Calculated properties

* monoclinic GaAlB₂N₄ in Cm, (010) surface plane, 7.1 Å thick: GGA-PBEsol electron affinity (EA) 3.2 eV
* trigonal PtSeTe in P3m1, freestanding sheet, 2-layer: r2SCAN+D3(BJ)-ATM (remark: doubtful) electron work function 4.1 eV
* cubic ordered CdSe₀.₇₅S₀.₂₅ in Pm3̄m: revPBE (remark: doubtful) electronic density of states near the Fermi level (within about 0.4 eV) 0.133 states/eV per atom
* tetragonal AgCu in P4/nmm, (001) surface plane, 21.5 Å thick: GGA-PBEsol specific surface energy 1.2 J/m2
* orthorhombic TiAl₂N₃ in Pmmn: MEAM (force field) cell volume per atom 9 Å^3/atom
* ZrTiTe₃Se, freestanding sheet: GGA-PBE electronic density of states near the Fermi level (within about 0.4 eV) 0.365 states/eV per atom, mixing energy relative to isostructural ZrTiSe₄ and ZrTiTe₄ sheets 0.208 meV atom⁻¹
* monoclinic ordered Hf₀.₅Zr₀.₅O₂ in P2₁, (001) surface plane, 10.6 Å thick: GGA-PBE mean nearest-neighbor separation 2.046 Å, z_max − z_min of the slab's atomic positions 9.799 Å, minimum distance between any two atoms 1.928 Å
* tetragonal Cu₂Sb (dicopper antimonide) in P4/nmm, Fe_Cu center (12-fold site), 1/16 substitution: GGA-PBEsol energy of substitution 0.3 eV
* Na4Br3Cl in Pm-3m: HSE06@PBE calculated energy gap 5.4 eV
* cubic Mg₄SnSiO₈ in F4̄3m, neutral Si_Mg center, 28-atom supercell: r²SCAN (remark: doubtful: the moment doesn't fit the electron count, so bands are partly filled on this k-mesh) total spin magnetic moment of the cell 1.087 μ_B, maximum local spin moment 0.299 μ_B
* monoclinic GeSi₄C₄Sn in Cm, neutral Vac_Si center (site 3 of 4), 30-atom supercell: GFN1-xTB (tight binding) electronic density of states near the Fermi level (within about 0.4 eV) 0.071 states/eV per atom
* monoclinic Mg₂CdZn₃O₆ in Cm: GGA-PBE (remark: doubtful) hole effective mass mh* harmonically averaged over directions 0.687 m₀
* TaNbP2 in Imm2: PET-MAD-S 1.6 (machine-learned potential) isotropic shear modulus μ (Hill approximation) 97.91 GPa, VRH-averaged elastic modulus E 246.5 GPa, isotropic Poisson ratio (VRH) 0.259, polycrystalline longitudinal sound velocity 5.849 km s⁻¹, transverse acoustic velocity vT in polycrystalline form 3.336 km s⁻¹, θD from the mean sound velocity 439.5 K
* orthorhombic FePtPdNi in Pmmm: GGA-PBE (remark: doubtful: it includes the strain energy of another functional's geometry) heat of formation -0.1 eV per atom
* monoclinic Cu₂NiSn in P2₁/m: SevenNet-0 (machine-learned potential) (remark: without LO-TO splitting) maximum zone-center phonon frequency (no LO-TO splitting) 217 1/cm
* GaAlAsSb in P3m1, (11-20) surface, 8.4 Å film: GGA-PBE electron affinity (EA) 3.8 eV
* trigonal NiAuCu₂In₂ in P3m1, (112̄0) surface plane, 6.6 Å thick: MACE-MPA-0 (machine-learned potential) specific surface energy 0.8 J/m2
* orthorhombic CsI₃ (cesium triiodide) in Pnma, (001) surface plane, 10.5 Å thick: HSE calculated direct gap Eg,dir 2.824 eV [expt.: bulk CsI3 (Pnma): band gap 1.79 eV (single crystal)]
* hexagonal AlB₂ (aluminum diboride) in P6/mmm, (112̄0) surface plane, 7.5 Å thick: rev-vdW-DF2 electron work function 5.0 eV
* tetragonal Al₂GaPSb₂ in I4̄m2: GGA-PBEsol cell volume per atom 26 Å^3/atom
* monoclinic NbW₃Se₇S in Pm: GFN1-xTB (tight binding) (remark: doubtful: it relaxed to a cell whose proportions differ from the given one's by over 8%) cell volume per atom 18 Å^3/atom
* CdZnO2 in R3m, (11-20) surface, 8.4 Å film: GGA-PBEsol electron affinity (EA) 5.0 eV
* sulvanite-type copper niobium sulfide, neutral Vac_S center, 32-atom supercell, referenced to the pure elements: GGA-PBE (remark: doubtful: it includes the strain energy of another functional's geometry) formation energy E_f 4.0 eV
* ZnSnSi2O7 in C2, Sb substituting for Si, 1 in 6: GGA-PBEsol maximum local spin moment 0.138 μ_B
* monoclinic GeSi₂N₄ in P2₁/m, (010) surface plane, 5.9 Å thick: revPBE ionization energy 6.0 eV
* marcasite-type nickel diantimonide: GGA-PBEsol cell volume per atom 21 Å^3/atom [expt.: volume 19.00 Å³/atom (diffraction)]
* γ-nickel orthosilicate: DFT-LDA maximum local spin moment 1.535 μ_B [expt.: Ni2SiO4 (Pnma): ordered moment 2.08 μB (for Ni, the larger of two sites' moments, at 2 K, by neutron diffraction, on a powder)]
* cubic Si₇C in P4̄3m: GFN1-xTB (tight binding) cell volume per atom 19 Å^3/atom
* AgCu₃O₂, slab cut parallel to the (0001) plane, ≈12-Å-thick layer with the outermost O substituted by S, indices in the ordered crystal's lattice basis: HSEsol ionization energy 6.3 eV
* rhombohedral Sb₂SSeTe in R3m, freestanding sheet, 1 ML: PBE+D3(BJ) (remark: doubtful) ionization energy 5.4 eV
* ScInN2 in I41/amd, (001) surface, 9.1 Å film: GGA-PBEsol specific surface energy 1.1 J/m2
* monoclinic ordered BiBr₀.₅I₂.₅ in Cm, freestanding sheet, 1 ML: LDA+SOC (remark: doubtful: it includes the strain energy of another functional's geometry) heat of formation -0.7 eV per atom